Simulation summary

[hybrid DFT (HSE06)] RbMnO2 (P-1), neutral vacancy on the oxygen sublattice (V_O) (site 6 of 6), 24-atom supercell (remark: not the ground state; doubtful: a missing or small moment may come from starting with too little spin, or none): net μ_spin per cell = 24 μ_B, largest atomic spin magnetic moment = 4.002 μ_B
[DFT (PBEsol)] BeCd2HgTe4 (I-42m): conduction-band effective mass = 0.07 m_e
[DFT (LDA)] Ag2ZnSiTe4 (I-42m), antimony replacing silicon (Sb_Si), substitution level 1/5 (remark: doubtful): net μ_spin per cell = 0.000 μ_B, largest atomic spin magnetic moment = 0.000 μ_B
[DFT (r2SCAN)] NaCrSe2 (R3m), (11-20) surface, 7.4 Å film: calculated band gap = 0.45 eV
[hybrid DFT (HSE06)] Ba3SrNb2O9 (P-3m1): calculated largest gap near EF = 4.448 eV, calculated energy gap between occupied and unoccupied states = 4.448 eV
[MACE-MPA-0 (machine-learned potential)] ScTiNi2 (P4/mmm): volume per atom = 14.9 Å³ per atom
[DFT (PBEsol)] Sc3HfAl8 (Cm), neutral vacancy on the aluminum sublattice (V_Al) (site 4 of 4), supercell size: 36 atoms, reference: pure elements: formation enthalpy = 2.03 eV
[DFT (LDA)] Sc2HfIr3 (P4/mmm): average DOS within approximately ±0.2 eV of the Fermi level = 0.389 states/eV per atom
[hybrid DFT (HSE06)] CaCuZnAl (R3m), (11-20) surface, 4.2 Å film: work function = 3.48 eV
[DFT (r2SCAN)] ScNbO4 (scandium niobate) (Cmmm): volume per atom = 11.9 Å³ per atom
[DFT (LDA)] Zn4CuAg3 (R-3m): calculated band gap = 0.00 eV
[DFT (PBEsol)] Pd9Ni2Au (P4/mmm), neutral Pd-on-Au antisite, 48-atom cell, from the pure elements: formation enthalpy = 0.17 eV
[v2-sregTM] CuAgB2F10 (P4): average DOS within approximately ±0.4 eV of the Fermi level = 0.153 states/eV per atom, spin polarisation near the Fermi level = -65.47 %, largest atomic spin magnetic moment = 0.779 μ_B
[PBE0] CsIO3 (cesium iodate) (Pmn21): calculated band gap = 4.93 eV [observed: CsIO3 (R3m): band gap 4.2 eV (powder)]
[HSEsol] Hf2ZrS4Se2 (C2), sheet, 2 layers: calculated minimum direct band gap = 2.162 eV
[DFT (r2SCAN)] Zn3InFeO6 (R3m), neutral vacancy on the oxygen sublattice (V_O) (site 4 of 6), supercell size: 33 atoms, reference: pure elements (remark: not the ground state; doubtful: it includes the strain energy of another functional's geometry): formation enthalpy = 4.16 eV